Crystal & Symmetry & Functional & V/N [A^3/atom] & experimental value \\
\hline
orthorhombic V$_{3}$BN & Cmcm, no. 63 & DFT-r2SCAN & 10 & - \\
rhombohedral In(OH)$_{3}$ & R$\bar{3}$, no. 148 & DFT-r2SCAN & 9 & - \\
orthorhombic ordered Cd$_{0.5}$Zn$_{0.5}$S & Pna2$_{1}$, no. 33 & HSE06+D3 & 22 & - \\
hexagonal Ba$_{3}$MgTe$_{2}$S$_{3}$ & P6$_{3}$/m, no. 176 & r²SCAN+rVV10 & 30 & - \\
cubic LiMgPtSn & F$\bar{4}$3m, no. 216 & DFT-r2SCAN & 17 & volume = 16.36 Å³/atom (diffraction) \\
orthorhombic ZnZr$_{6}$S$_{4}$ & Cmcm, no. 63 & DFT-r2SCAN & 19 & - \\
BaGaSiH & R3m & HSE06+D3 & 21 & BaGaSiH (P3m1): volume = 21.11 Å³/atom (diffraction) \\
MgTaCoB6 & Pmma & DFT-r2SCAN & 9 & - \\
tetragonal MgAlGe & P4/nmm, no. 129 & DFT-r2SCAN & 18 & - \\
Ac3O4 & I-43d & r²SCAN+rVV10 & 17 & - \\
orthorhombic Cr$_{4}$Al$_{3}$B$_{4}$ & Immm, no. 71 & DFT-r2SCAN & 10 & - \\
monoclinic Bi$_{2}$O$_{3}$ & C2/c, no. 15 & r²SCANh & 17 & Bi2O3 (P-421c): volume = 16.91 Å³/atom (diffraction) \\